Computed values

HSE06 hybrid DFT gives MgLi2N2H2 (Pbcn) a computed bandgap energy of 3.78 eV.

Experimentally, PrH2 (Fm-3m) has a volume of 13.99 Å³/atom (diffraction). r2SCAN meta-GGA gives PrH2 (Fm-3m) a volume of 14.3 Å³ per atom.

r2SCAN+U predicts that MnF3 (C2/c) has a VBM offset between the two spin channels of 2.56 eV and a spin splitting between the conduction band edges of 2.69 eV.

r2SCAN meta-GGA predicts that Rh6NbTi5 (Immm) has an absorption cross section per particle volume (C_abs/V) for a small sphere immersed in water, 400 to 700 nm of 11 μm²/μm³ and an absorption cross section per particle volume (C_abs/V) for a small sphere immersed in water, 700 to 1350 nm of 3.3 μm²/μm³.

r2SCAN meta-GGA predicts that Al4Ag6Ca (P-6m2) has a Ca-3d N(E_F) per eV per Ca atom of 0.55, an Ag-4d N(E_F) per eV per Ag atom of 0.066 and an Al-3p N(E_F) per eV per Al atom of 0.50.

r2SCAN meta-GGA gives Pt3MgCa2Ge4 (P-4m2) a computed bandgap energy of 0.00 eV.

r2SCAN+rVV10 predicts that Bi2Se2S (Pnma) has an effective hole mass parallel to b of 0.87 m_0, a c-axis hole mass m_h,c of 0.88 m_0 and an a-axis hole effective mass of 1.8 m_0.

r2SCAN meta-GGA gives In3Zn8Ca3 (Immm) a ρλ along the worst axis of 19.9 ×10⁻¹⁶ Ω m².